Computed values

Q: What does HISS give for Pt2Mo (Immm, #71) (+1.6% equibiaxial strain in (100))?
A: The volume per atom is 15.1 Å³/atom.
Experimentally, unstrained Pt2Mo (Immm) has a volume of 14.77 Å³/atom (diffraction).

Task: estimate the hybrid DFT (HSE06) result for Ni2Pt2Mo (C2/m, #12).
Answer: volume per atom 13.2 Å³/atom

Q: What does r2SCAN+rVV10 give for CuNiIrBa (R3m, #160) (+0.8% equibiaxial strain in (0001))?
A: The volume per atom is 20.9 Å³/atom.

Task: estimate the DFT (PBEsol) result for Ga3B2Sb5 (R3m, #160).
Answer: volume per atom 24.0 Å³/atom

Task: estimate the DFT (PBEsol) result for NiB4 (R-3m) (+1% biaxial strain in the (0001) plane).
Answer: volume per atom 7.3 Å³/atom

Q: What does DFT (r2SCAN) give for Ba2SbO6 (Fm-3m, #225)?
A: The volume per atom is 16.3 Å³/atom.

Task: estimate the DFT (r2SCAN) result for Pd3Na2 (C2/m, #12).
Answer: volume per atom 20.2 Å³/atom

Q: What does MACE-MPA-0 (machine-learned potential) give for ordered BeGe0.5Si0.5P2 (I-4, #82)?
A: The volume per atom is 17.2 Å³/atom.